Computed values

cubic aluminum phosphide by PBEsol => mean lattice thermal conductivity at 300 K 86.27 W/(m K), mean lattice thermal conductivity at 300 K with a single isotope of each element 86.27 W/(m K); vs measured: thermal conductivity 92 W/(m K) (cubic)
O3-lithium cobalt oxide by PET-MAD-S 1.6 (machine-learned potential) => mean lattice thermal conductivity at 300 K 24.26 W/(m K), lattice thermal conductivity across the c axis at 300 K 32.87 W/(m K), lattice thermal conductivity along the c axis at 300 K 7.041 W/(m K), mean lattice thermal conductivity at 300 K with a single isotope of each element 24.71 W/(m K); vs measured: thermal conductivity 4 W/(m K) (polycrystal, 280 K, steady-state)
ordered BeSe$_{0.125}$S$_{0.875}$ in F-43m by PET-MAD-S 1.6+D3(BJ) (machine-learned potential) => mean lattice thermal conductivity at 300 K 74.30 W/(m K), mean lattice thermal conductivity at 300 K with a single isotope of each element 87.43 W/(m K)
zinc oxide (ZnO) in F-43m, +0.75% (001) biaxial strain by PET-OMat-S (machine-learned potential) => mean lattice thermal conductivity at 300 K 52.31 W/(m K), lattice thermal conductivity across the c axis at 300 K 51.24 W/(m K), lattice thermal conductivity along the c axis at 300 K 54.46 W/(m K), mean lattice thermal conductivity at 300 K with a single isotope of each element 57.33 W/(m K); vs measured: unstrained ZnO (P63mc): thermal conductivity 54 W/(m K) (300 K, handbook value), thermal conductivity 54 W/(m K) (single crystal, along c, 300 K); unstrained ZnO (wurtzite, P63mc): thermal conductivity 60 W/(m K) (in the basal plane)
Cu3VSe4 in P-43m by PET-OMAD-S (machine-learned potential) => mean lattice thermal conductivity at 300 K 7.307 W/(m K), mean lattice thermal conductivity at 300 K with a single isotope of each element 7.469 W/(m K); vs measured: thermal conductivity 7.07 W/(m K) (polycrystal, 99% dense, 323 K, less the electrons' part, laser flash with Dulong-Petit heat capacity)
CdCl2-type cadmium bromide in R-3m, +1.5% [11-20] uniaxial strain by PET-OMat-S+D3(BJ) (machine-learned potential) => mean lattice thermal conductivity at 300 K 1.523 W/(m K), lattice thermal conductivity across the c axis at 300 K 2.011 W/(m K), lattice thermal conductivity along the c axis at 300 K 0.547 W/(m K), mean lattice thermal conductivity at 300 K with a single isotope of each element 1.527 W/(m K)
NiAs-type magnesium selenide by PET-OMAD-S (machine-learned potential) => mean lattice thermal conductivity at 300 K 4.637 W/(m K), lattice thermal conductivity across the c axis at 300 K 4.093 W/(m K), lattice thermal conductivity along the c axis at 300 K 5.725 W/(m K), mean lattice thermal conductivity at 300 K with a single isotope of each element 4.761 W/(m K)
ordered Sc$_{0.5}$Al$_{0.5}$N in P3m1, +1.2% (0001) biaxial strain by PET-OMAD-S (machine-learned potential) => mean lattice thermal conductivity at 300 K 64.09 W/(m K), lattice thermal conductivity across the c axis at 300 K 65.77 W/(m K), lattice thermal conductivity along the c axis at 300 K 60.73 W/(m K), mean lattice thermal conductivity at 300 K with a single isotope of each element 64.12 W/(m K)
zinc-blende CdSe in F-43m by PET-OMAD-S (machine-learned potential) => mean lattice thermal conductivity at 300 K 9.213 W/(m K), mean lattice thermal conductivity at 300 K with a single isotope of each element 9.539 W/(m K); vs measured: CdSe (hexagonal, P63mc): thermal conductivity 0.09 W/(cm K)
ordered Hg$_{0.5}$Zn$_{0.5}$S in P3m1 by PBEsol (remark: doubtful) => mean lattice thermal conductivity at 300 K 2.027 W/(m K), lattice thermal conductivity across the c axis at 300 K 2.360 W/(m K), lattice thermal conductivity along the c axis at 300 K 1.362 W/(m K), mean lattice thermal conductivity at 300 K with a single isotope of each element 2.066 W/(m K)
marcasite-type ruthenium diarsenide, -0.75% (100) biaxial strain by PET-OMat-S (machine-learned potential) => mean lattice thermal conductivity at 300 K 28.73 W/(m K), mean lattice thermal conductivity at 300 K with a single isotope of each element 30.47 W/(m K); vs measured: unstrained RuAs2 (Pnnm): thermal conductivity 16 W/(m K) (polycrystal, 295 K, laser flash)
wurtzite ZnS in P63mc, +1.5% biaxial strain in the (0001) plane by PET-OMAD-S (machine-learned potential) => mean lattice thermal conductivity at 300 K 35.13 W/(m K), lattice thermal conductivity across the c axis at 300 K 35.11 W/(m K), lattice thermal conductivity along the c axis at 300 K 35.18 W/(m K), mean lattice thermal conductivity at 300 K with a single isotope of each element 39.02 W/(m K); vs measured: unstrained ZnS (cubic, F-43m): thermal conductivity 26.6 W/(m K) (single crystal, 298 K); unstrained ZnS (sphalerite, F-43m): thermal conductivity 26.6 W/(m K) (single crystal, 273 K); unstrained ZnS (wurtzite, P63mc): thermal conductivity 27 W/(m K) (in the basal plane)